First-principles data

Formula	Symmetry	System	experiment	Method	Remark	Result
monoclinic RbCrTe<sub>2</sub>	C2/c	-	-	r2SCAN meta-GGA	-	density 4.253 g/cm³; mean distance to the nearest neighbour 2.919 Å; lattice constant a 7.942 Å; lattice constant b 12.83 Å; lattice constant c 6.644 Å; β of the conventional cell 115.0 °
La4Pb2O	I4/mmm	-	-	r2SCAN meta-GGA	-	lattice constant a 4.863 Å; lattice constant c 17.99 Å; density 7.696 g/cm³; mean distance to the nearest neighbour 2.894 Å; shortest distance from La to its first shell of neighbours 2.431 Å; longest distance from La to its first shell of neighbours 3.990 Å
monoclinic La<sub>3</sub>Ru<sub>2</sub>Zn<sub>4</sub>	C2/m	-	-	DFT (PBEsol)	-	elastic Debye temperature 203.5 K
rhombohedral Cd<sub>2</sub>HgZn<sub>2</sub>Te<sub>5</sub>	R3m	R3m-ordered, unlike-pair fraction 30%	-	SG4	doubtful: it includes the strain energy of another functional's geometry	formation energy -0.3 eV/atom
hexagonal zinc indium sulfide	P-3m1	-	volume = 22.63 Å³/atom (diffraction)	HSE06+D3	-	volume 23 Å³/atom
orthorhombic PbCu<sub>3</sub>Te<sub>2</sub>Se<sub>2</sub>	Fmm2	-	-	DFT (PBEsol)	-	formation energy -0.1 eV/atom
orthorhombic CrNi<sub>3</sub>	Pmmm	biaxial ε<sub>∥</sub> = +1.5%, (001) plane	-	DFT (PBEsol)	-	mean Fermi velocity 2.450 10⁵ m/s; largest spin moment on one atom 0.000 μB; energy relative to the unstrained cell 6.439 meV/atom; mean in-plane stress, positive in tension 7.007 GPa
monoclinic RbBrI<sub>6</sub>	C2/m	with the lattice vectors of CsBrI<sub>6</sub>	-	HSE06 hybrid DFT	-	onset of strong absorption (10 per μm) 2.418 eV; reflectance at 589 nm 25.13 %; refractive index at 589 nm 3.010; refractive index at 193 nm 2.228; extinction coefficient at 193 nm 0.236
cubic HfSTe	F-43m	-	-	DFT (PBEsol)	-	bulk modulus 39 GPa
trigonal ordered PbS<sub>0.5</sub>Se<sub>0.5</sub>	P3m1	with the lattice vectors of Hg<sub>2</sub>SSe	unstrained PbS0.5Se0.5 (alloy, Fm-3m): band gap = 0.33 eV (300 K)	r²SCANh	-	theoretical smallest direct gap 1.125 eV
Ca2MgRhO6	R-3	-3.6% biaxial strain in the (0001) plane, other dimensions held	-	r2SCAN meta-GGA	not the ground state	density of states within about 0.2 eV of the Fermi level 0.105 states/eV per atom; spin polarisation near the Fermi level 36.57 %; largest spin moment on one atom 1.464 μB; mean in-plane stress, positive in tension -16.11 GPa
tetragonal NbRu<sub>5</sub>Al<sub>4</sub>	P4/mmm	external pressure of 1.5 GPa	-	PET-OMAD-S (machine-learned potential)	-	volume 14 Å³/atom